Computed values

Calculations on PtTeSe in No. 156 with PBEsol yield a DOS within ~0.2 eV of EF of 0.342 states/eV per atom and an average electron speed at the Fermi level of 5.457 10⁵ m/s. Calculations on Al4PAs2Sb in Pmm2 (+2% biaxial strain in the (001) plane) with GFN1-xTB (tight binding) yield an energy difference ΔE with respect to the unstrained lattice of 4.184 meV per atom and a ⟨σ∥⟩ (tension positive) of 1.451 GPa. With HSE06@PBE, we obtain for In3GaSe4 in P3m1 a calculated smallest valence-to-conduction band gap at the same k-point of 0.987 eV. Calculations on Sn₂GeTe₃ in No. 164 with PBE yield an atomic volume of 32 Å3/atom. With r²SCAN, we obtain for SnTi2O6 in C222 (on the lattice of GeTi2O6) a calculated band gap of 4.2 eV. With Tersoff (force field), we obtain for 19H-SiC (-0.5% (10-10) biaxial strain) an atomic volume of 10 Å3/atom. In experiments on unstrained SiC (P3m1), the volume is 10.34 Å³/atom (diffraction). Calculations on Li₂AuAgZn₂ in No. 187 with SevenNet-l3i5 (machine-learned potential) yield a bulk modulus of 65 GPa. With PBE, we obtain for Sc2CoSiN4 in P-6m2 a largest local spin magnetic moment μ_spin of 1.248 μB. Calculations on Ti₂GeO₃ in No. 187 with SCAN yield a DOS within ~0.2 eV of EF of 0.655 states/eV per atom. With vdW-DF-C09, we obtain for LiZnN in No. 216 (remark: without LO-TO splitting) a highest Γ-point phonon frequency of 531 1/cm. With r²SCAN, we obtain for InGa₂BN₄ in No. 156 a ρ of 6.039 g/cm^3, an average nearest-neighbor distance ⟨dNN⟩ of 1.822 Å, a cell length a of 3.137 Å, a c-axis length of 10.36 Å and a mean distance between the indium site and the 4 closest atoms of 2.074 Å. Calculations on Ge₂InSbTe₅ in No. 160 with r²SCAN+rVV10 yield an atomic volume of 30 Å3/atom.